* gamma-Ni: LDA elastic constant C11 360.9 GPa, elastic constant C12 216.8 GPa, elastic constant C44 166.2 GPa, Poisson's ratio (Hill average) 0.305, longitudinal speed of sound in a polycrystal 6.582 km/s, transverse speed of sound in a polycrystal 3.488 km/s [experimental value: C11 = 247 GPa (cubic, single crystal, 298 K), C12 = 147.3 GPa (fcc), C44 = 124.7 GPa (cubic, single crystal, 298 K), Poisson's ratio = 0.31 (polycrystal, 295 K), longitudinal speed of sound = 5600 m/s (298 K), transverse speed of sound = 3080 m/s, or 3.08 km/s (fcc)]
* CuAu-ordered CuInTe2 [P-4m2], at 2 GPa: PET-MAD-S 1.6 (machine-learned potential) shear modulus (Hill average) 17.14 GPa, Young's modulus (Hill average) 46.71 GPa, elastic constant C11 86.12 GPa, elastic constant C12 32.94 GPa, elastic constant C13 50.69 GPa, elastic constant C33 69.06 GPa [experimental value: CuInTe2 (chalcopyrite, I-42d) at ambient pressure: Young's modulus = 64 GPa (ultrasound)]